Simulation summary

[DFT-HSE06] tetragonal RuBaAs (space group P4/nmm, tetragonal), biaxial ε∥ = +2%, (001) plane: calculated band gap = 0.0 eV
[HSE12+SOC] tetragonal Ta2Se (space group P4/nmm, tetragonal): calculated band gap = 0.0 eV [measured: band gap 0 eV (a metal, no gap)]
[DFT-HSE06] MgSn3O4 (space group I4mm): calculated band gap = 1.9 eV
[HISS] orthorhombic AgCu3Cs4 (space group Pmm2, orthorhombic), under biaxial strain of +2% in the (001) plane, other dimensions fixed: calculated band gap = 0.0 eV
[DFT-HSE06] orthorhombic Nb2TiZrN4 (space group Pmmm, orthorhombic): calculated band gap = 0.0 eV
[DFT-HSE06] W2Nb (space group Cmcm), -2.4% biaxial strain in the (100) plane: calculated band gap = 0.0 eV
[mTASK] tetragonal hafnium germanate (space group I41/amd, tetragonal), in the unit cell of HfSiO4: calculated band gap = 7.2 eV
[rMS-RPBEl] tetragonal NiAuMg2 (space group P4/mmm, tetragonal): calculated band gap = 0.0 eV
[HSEsol] Sr8CoIrAu2 (space group I4/mmm): calculated band gap = 0.0 eV
[WC] cubic In2V6N (space group Fm-3m, cubic): calculated band gap = 0.0 eV
[DFT (LDA)] orthorhombic Y2Si2CN6 (space group Immm, orthorhombic): calculated band gap = 0.6 eV
[GW (G₀W₀@r²SCAN)] hexagonal NbNaO2 (space group P63/mmc, hexagonal): calculated band gap = 2.3 eV
[DFT (LDA)] rhombohedral LaKSTe (space group R3m, rhombohedral): calculated band gap = 1.5 eV
[DFT (LDA)] tetragonal CoTaGe (space group P4/nmm, tetragonal): calculated band gap = 0.0 eV
[DFT-HSE06] orthorhombic tungsten phosphide, biaxial ε∥ = +1%, (010) plane: calculated band gap = 0.0 eV [measured: unstrained WP (Pnma): band gap 0 eV (a metal, no gap)]
[r²SCAN+SOC] tetragonal ScCaBa2Sb2 (space group P-4m2, tetragonal): calculated band gap = 0.0 eV
[HISS+SOC] Na3H2At (space group I4/mmm), +2% biaxial strain in the (001) plane: calculated band gap = 3.9 eV
[N12] rhombohedral In7As2Sb5 (space group R3m, rhombohedral): calculated band gap = 0.0 eV
[DFT-HSE06] KAgCu2Br4 (space group I222): calculated band gap = 3.1 eV
[optB88-vdW] monoclinic InSb3STe2Se3 (space group Cm, monoclinic): calculated band gap = 0.3 eV
[HSE12] Ag2CdSiSSe3 (space group Cm), -1% biaxial strain in the (001) plane: calculated band gap = 1.8 eV
[DFT-HSE06] trigonal RhCaO6I (space group P312, trigonal): calculated band gap = 3.3 eV
[DFT-HSE06] NaIrS2 (space group R3m): calculated band gap = 2.0 eV
[optB88-vdW] orthorhombic SrHN (space group Cmcm, orthorhombic): calculated band gap = 1.2 eV
[HISS] orthorhombic HfSnO4 (space group Pmmm, orthorhombic), in the unit cell of SnGeO4: calculated band gap = 6.6 eV
[DD-r²SCANH] hexagonal Al3InSe4 (space group P63mc, hexagonal): calculated band gap = 2.2 eV
[PBEsol+DMFT] orthorhombic WNb2Si6 (space group C222, orthorhombic): calculated band gap = 0.0 eV
[DFT-HSE06] rhombohedral GeSi7C8 (space group R3m, rhombohedral): calculated band gap = 2.5 eV
[DD-r²SCANH] monoclinic PbSnSr3Li4N6 (space group Cm, monoclinic): calculated band gap = 2.5 eV
[DFT-HSE06] hexagonal Ti5Sc (space group P-62m, hexagonal): calculated band gap = 0.0 eV
[AM05] AgCuMgSiSe4 (space group I-4): calculated band gap = 0.7 eV
[r²SCAN+D3(BJ)-ATM] tetragonal NbRb2O3F (space group I4mm, tetragonal): calculated band gap = 2.1 eV